First-principles data

With r2SCAN, we obtain for O<sub>3</sub>SeTe in Pnma, orthorhombic a volume of 15.0 Å³/atom.
Calculations on O<sub>3</sub>RaTi in R-3, rhombohedral with r2SCANh yield a volume of 14.9 Å³/atom.
With r2SCAN+rVV10, we obtain for Br<sub>15</sub>La<sub>2</sub>Tl<sub>3</sub> in R32, rhombohedral a volume of 61.5 Å³/atom.
With r2SCAN, we obtain for SrCaHgIn7 in P4mm a volume of 28.1 Å³/atom.
With r2SCAN+U, we obtain for MnO<sub>3</sub>Pd in Fddd, orthorhombic a volume of 11.7 Å³/atom.
With PBE, we obtain for Ga<sub>3</sub>Ge<sub>3</sub>Ni<sub>8</sub>Zn<sub>2</sub> in R3, rhombohedral a volume of 12.7 Å³/atom.
With r2SCAN, we obtain for double perovskite Ba<sub>2</sub>InO<sub>6</sub>Sb (spin-unpolarized) a volume of 14.2 Å³/atom.
With HSE06, we obtain for LiBe(SO4)F in C2 a volume of 11.5 Å³/atom.
Calculations on post-perovskite IrNaO<sub>3</sub> with PBE yield a volume of 11.7 Å³/atom.
Calculations on B19 MoIr in Pmma with r2SCAN yield a volume of 14.7 Å³/atom. Experiment gives MoIr (Pmma) a volume of 14.64 Å³/atom (diffraction).
With r2SCAN, we obtain for CsMnO4 in R3m (no spin) a volume of 21.4 Å³/atom. As measured, CsMnO4 (Pnma) has a volume of 19.32 Å³/atom (diffraction).
With r2SCAN, we obtain for CCaSm<sub>3</sub> in Pm-3m, cubic a volume of 28.9 Å³/atom.
Calculations on Bi2HgTe3 in R-3m with r2SCAN+rVV10 yield a volume of 35.0 Å³/atom.
Calculations on magnesium disulfate (MgS<sub>2</sub>O<sub>7</sub>) in C2, monoclinic with HSE06 yield a volume of 13.9 Å³/atom.
Calculations on K<sub>2</sub>NaSb<sub>2</sub>Tl in Ibam, orthorhombic with PBE yield a volume of 36.3 Å³/atom.
With r2SCAN+rVV10, we obtain for HgKSbSr in F-43m, cubic a volume of 32.4 Å³/atom.